DFT results

CaPbPt6O8 in Pm-3 by MACE-MPA-0 (machine-learned potential) → ΔHf -0.92 eV atom⁻¹
GaAl2Sb3 in P3m1, -1.2% uniaxial strain along [0001] by PET-OMAD-S (machine-learned potential) → E_strain 1.159 meV atom⁻¹, uniaxial stress σ (positive in tension) -1.068 GPa
WMoTe4, 2D form by r2SCAN → vacuum work function 4.62 eV
Mg3SeTe2 in P-6m2 by MACE-MPA-0 (machine-learned potential) → lowest optical phonon frequency at Γ (imaginary shown as negative) 15.63 cm-1
NaMgSb in P4/nmm, -2.4% biaxial strain in the (001) plane by PBEsol → computed lowest direct bandgap 1.110 eV
TiSnTeSSe2, sheet, +2% biaxial strain in its plane by HSE06 (remark: doubtful: the step to a band edge, which was taken from another method's bands, may not hold here) → computed bandgap 0.35 eV
CsCr2P2 in I4/mmm by r2SCAN → density of states within about 0.2 eV of the Fermi energy 0.325 states/eV per atom, spin polarization near EF -47.37 %, maximum site-projected spin moment 2.497 μ_B
ZnHgTe2 in R3m by LDA+U (remark: without LO-TO splitting) → maximum zone-center phonon frequency (no LO-TO splitting) 181 cm-1
KScNb2O6 in P4/mmm by PBE → density of states within about 0.2 eV of the Fermi energy 0.512 states/eV per atom, isotropic shear modulus μ (Hill approximation) 47.52 GPa, VRH Young's modulus 131.1 GPa, elastic stiffness coefficient c11 327.0 GPa, elastic stiffness coefficient c12 109.4 GPa, elastic stiffness coefficient c13 88.26 GPa
CaB6 in Pm-3m, on the lattice of LaB6 by r2SCAN → bulk modulus B0 149 GPa; vs measured: unstrained CaB6 (Pm-3m): bulk modulus = 170 GPa (powder, synchrotron XRD in a diamond anvil cell at room temperature)
Nb2AsP in Imm2, +0.5% biaxial strain in the (001) plane by PBE → E_strain 0.787 meV atom⁻¹, half-trace of the in-plane stress tensor (compression negative) 1.649 GPa
In3AlP4 in P3m1 by PBEsol → electron band mass 0.10 m_e
MgZnO2 in P3m1 by PET-OMat-S (machine-learned potential) → E − E(Cm ordering) 0.548 meV atom⁻¹
NiAs-type MgTe, +2% biaxial strain in the (10-10) plane by HSE06@PBE → computed bandgap 1.49 eV; vs measured: unstrained MgTe (phase not stated): band gap = 3.5 eV (approximate value)
ScInGa2O6 in Cm by MACE-MPA-0 (machine-learned potential) → lowest optical phonon frequency at Γ (imaginary shown as negative) 74.59 cm-1
Co2AuCu3Sn6 in P312, +2.4% uniaxial strain along [11-20] by PBEsol → density of states within about 0.4 eV of the Fermi energy 0.527 states/eV per atom, uniaxial stress σ (positive in tension) 2.401 GPa
Cr2AlBi in P21 by LDA → mean atomic volume 15.4 Å3/atom
orthorhombic SnF2 by HSE06@PBE → computed lowest direct bandgap 4.872 eV
Hf2P2S in P-3m1 by PET-OMat-S+D3(BJ) (machine-learned potential) (remark: without LO-TO splitting) → maximum zone-center phonon frequency (no LO-TO splitting) 333 cm-1
Rb2TaNbO6 in Fm-3m by revTPSS → electron band mass 0.39 m_e
2H delafossite CuAlO2 by PBE → lowest optical phonon frequency at Γ (imaginary shown as negative) 72.17 cm-1, mean electronic dielectric constant ε∞ 5.511, long-wavelength refractive index n∞ averaged over polarisation directions 2.348, birefringence (ne − no) -0.308; vs measured: CuAlO2 (R-3m): electronic permittivity = 5.1 (single crystal, in the basal plane, fit to refractive-index dispersion from interference fringes)
SnTeO4 in Cmmm by SevenNet-0 (machine-learned potential) → mean atomic volume 13.6 Å3/atom
cubic BaTiO3 in Pm-3m, +2.25% shear strain between [001] and [110] by HSEsol → computed lowest direct bandgap 3.044 eV; vs measured: unstrained BaTiO3 (Pm-3m): band gap = 3.41 eV (thermal gap from high-temperature equilibrium conductivity (above 600 C), conductivity minimum vs PO2)
BaMnO2 in R-3m by PBE → mean atomic volume 15.9 Å3/atom